Calculated properties

- Hg1 Li1 Na1 Te2 (P4̄m2): r²SCAN (remark: doubtful: it includes the strain energy of another functional's geometry) enthalpy of formation -0.66 eV atom⁻¹
- Cu1 Ti1 (P6̄m2), at 4.5 GPa: MACE-MPA-0 (machine-learned potential) V/N 14.0 Å^3/atom [expt.: Cu1 Ti1 (P4/mmm) at ambient pressure: volume = 14.08 Å³/atom (diffraction)]
- hexagonal diamond Si (P63/mmc): r²SCAN V/N 20.2 Å^3/atom [expt.: Si (Fd-3m): volume = 20.02 Å³/atom (300 K, diffraction)]
- Bi1 O6 Pb1 Sr1 Ta1 (Amm2), Amm2 order with 0% unlike pairs: PBE (remark: doubtful: it includes the strain energy of another functional's geometry) enthalpy of formation -2.05 eV atom⁻¹
- As1 Br1 Mn2 (P3m1), on the lattice of Mn2PBr: rVV10 (remark: doubtful: differences from other cells or methods may come from unequal k-meshes, smearings or other settings) largest atomic spin magnetic moment 3.396 Bohr magnetons
- high quartz (SiO₂), -1.5% uniaxial strain along [0001]: BKS (force field) strain energy per atom 0.973 meV atom⁻¹, σ_uniaxial (tensile > 0) -1.473 GPa
- Cd1 Cu2 O4 Sn1 (P3̄m1), at 5 GPa: PBE+D3(BJ) electronic density of states at the Fermi level N(EF) 0.323 states/eV per atom, largest atomic spin magnetic moment 0.185 Bohr magnetons
- Mg1 O3 Zn2 (P3m1), on the lattice of CdZn2O3: PBE effective mass of electrons 0.20 m0
- Co2 Fe1 Mn1 Ni4 (Pmm2), +1% biaxial strain in the (010) plane, other dimensions held: MEAM (force field) strain energy per atom 2.843 meV atom⁻¹, average in-plane stress (σxx + σyy)/2 (tensile > 0) 3.942 GPa
- TiSiO4 (Cmmm): RPBE+U mh* (harmonic average over directions) 1.833 m0, isotropic shear modulus μ (Hill approximation) 138.7 GPa, Hill Young's modulus EH 343.9 GPa, polycrystalline Poisson's ratio ν (Hill average) 0.240, longitudinal sound velocity vl (polycrystalline) 10.02 km s⁻¹
- rutile TiO₂, +1% biaxial strain in the (001) plane: LDA V/N 10.2 Å^3/atom [expt.: unstrained TiO2 (P42/mnm): volume = 10.41 Å³/atom (diffraction)]
- Cr1 I3, nanosheet: PBE largest atomic spin magnetic moment 3.190 Bohr magnetons